Calculations on Sr2TiNbO6 [P4/mmm] (-0.8% biaxial strain in the (110) plane) with PBEsol yield a cell parameter a of 5.582 angstrom, a cell parameter along the c axis of 3.936 angstrom, a volumetric mass density of 5.579 g/cc, a nearest-neighbor distance averaged over all atoms of 2.128 angstrom, a smallest first-neighbour distance of strontium of 2.778 angstrom and a largest Sr–ligand distance in the first coordination shell of 2.796 angstrom.
With PBE, we obtain for Ta6C2N [P312] (+0.75% biaxial strain in the (0001) plane) a cell parameter a of 5.420 angstrom, a cell parameter along the c axis of 4.915 angstrom, a volumetric mass density of 14.92 g/cc, a nearest-neighbor distance averaged over all atoms of 2.183 angstrom, a smallest first-neighbour distance of tantalum of 2.181 angstrom and a largest Ta–ligand distance in the first coordination shell of 2.193 angstrom.
Calculations on ordered Sn0.25Si0.25Ge0.5 [P3m1] (at 3 GPa) with PBE yield a cell parameter a of 4.085 angstrom, a cell parameter along the c axis of 6.789 angstrom, a volumetric mass density of 4.944 g/cc, a nearest-neighbor distance averaged over all atoms of 2.457 angstrom, a smallest first-neighbour distance of tin of 2.571 angstrom and a largest Sn–ligand distance in the first coordination shell of 2.644 angstrom.
Calculations on Ni2YB [P6_222] with PBE yield a cell parameter a of 5.091 angstrom and a cell parameter along the c axis of 7.240 angstrom.
Calculations on LaCuOS [P4/nmm] (-1.5% uniaxial strain along [110]) with PBEsol yield a cell parameter a of 3.915 angstrom, a cell parameter along the c axis of 8.432 angstrom, a volumetric mass density of 6.439 g/cc, a nearest-neighbor distance averaged over all atoms of 2.356 angstrom, a smallest first-neighbour distance of sulfur of 2.378 angstrom and a largest S–ligand distance in the first coordination shell of 2.378 angstrom. In experiments on unstrained LaCuOS (ZrCuSiAs type, P4/nmm), a = 3.993, c = 8.553 Å. In experiments on unstrained LaCuOS (P4/nmm), the density is 6.14 g/cm³ (measured density).
Calculations on SnPbLa2O6 [I4/m] with PBE yield a cell parameter a of 6.111 angstrom, a cell parameter along the c axis of 8.538 angstrom, a volumetric mass density of 7.288 g/cc and a nearest-neighbor distance averaged over all atoms of 2.177 angstrom.
Calculations on Ru2NbZrSi2 [Pm] (at 4 GPa) with r2SCAN yield a cell parameter a of 6.518 angstrom, a lattice parameter b of 3.729 angstrom, a cell parameter along the c axis of 11.12 angstrom, a volumetric mass density of 8.151 g/cc, a nearest-neighbor distance averaged over all atoms of 2.525 angstrom and a smallest first-neighbour distance of niobium of 2.647 angstrom.
Calculations on AgLiGeO3 [Pmm2] with PBE yield a cell parameter a of 3.083 angstrom, a lattice parameter b of 10.68 angstrom, a cell parameter along the c axis of 5.111 angstrom, a volumetric mass density of 4.647 g/cc and a nearest-neighbor distance averaged over all atoms of 1.870 angstrom.
With PBE, we obtain for AsTaTe4 [Cmmm] (at 1 GPa) a cell parameter a of 9.600 angstrom, a lattice parameter b of 9.704 angstrom, a cell parameter along the c axis of 3.944 angstrom, a volumetric mass density of 6.925 g/cc, a nearest-neighbor distance averaged over all atoms of 2.777 angstrom and a smallest first-neighbour distance of arsenic of 2.835 angstrom.
With PBE, we obtain for Cr6TbSi6 [P6/mmm] a cell parameter a of 4.990 angstrom and a cell parameter along the c axis of 8.109 angstrom.
With PBEsol, we obtain for LaMg2Te3F [P-6m2] (+2.4% biaxial strain in the (0001) plane) a cell parameter a of 4.324 angstrom, a cell parameter along the c axis of 11.04 angstrom, a volumetric mass density of 5.473 g/cc, a nearest-neighbor distance averaged over all atoms of 2.836 angstrom, a smallest first-neighbour distance of magnesium of 2.963 angstrom and a largest Mg–ligand distance in the first coordination shell of 3.009 angstrom.
Calculations on Ba2Si3Ge [Imm2] with PBEsol yield a cell parameter a of 4.560 angstrom, a lattice parameter b of 4.715 angstrom, a cell parameter along the c axis of 14.20 angstrom, a volumetric mass density of 4.693 g/cc, a nearest-neighbor distance averaged over all atoms of 2.682 angstrom and a smallest first-neighbour distance of silicon of 2.335 angstrom.
With PBE, we obtain for Pb2LiO6I [Fm-3m] (-1.5% biaxial strain in the (111) plane) a cell parameter a of 8.031 angstrom, a volumetric mass density of 8.266 g/cc, a nearest-neighbor distance averaged over all atoms of 2.104 angstrom, a smallest first-neighbour distance of oxygen of 1.899 angstrom, a largest O–ligand distance in the first coordination shell of 2.116 angstrom and an out-of-plane strain normal to (111) of 1.119 %.
Calculations on Ga3AlN4 [P3m1] (-2.25% uniaxial strain along [0001]) with PBE yield a cell parameter a of 3.209 angstrom, a cell parameter along the c axis of 10.15 angstrom, a volumetric mass density of 5.356 g/cc, a nearest-neighbor distance averaged over all atoms of 1.933 angstrom, a smallest first-neighbour distance of gallium of 1.952 angstrom and a largest Ga–ligand distance in the first coordination shell of 1.961 angstrom.
With LDA, we obtain for ordered Hf0.75Zr0.25Se2 [C2/m] a cell parameter a of 13.12 angstrom, a lattice parameter b of 7.399 angstrom, a cell parameter along the c axis of 5.831 angstrom, a volumetric mass density of 7.386 g/cc, a nearest-neighbor distance averaged over all atoms of 2.597 angstrom and an angle β between the conventional lattice vectors a and c of 90.00 degrees.
Calculations on α-quartz SiO2 [P3_221] (at 10 GPa) with PBE yield a cell parameter a of 4.671 angstrom, a cell parameter along the c axis of 5.267 angstrom, a volumetric mass density of 3.008 g/cc, a nearest-neighbor distance averaged over all atoms of 1.615 angstrom, a smallest first-neighbour distance of oxygen of 1.615 angstrom and a largest O–ligand distance in the first coordination shell of 1.624 angstrom. Measurements on SiO2 (P3121) at ambient pressure find a = 4.921, c = 5.416 Å (diffraction). Measurements on SiO2 (β-quartz (low-temperature form, trigonal), P3121) at ambient pressure find a density of 2.65 g/cm³ (293 K).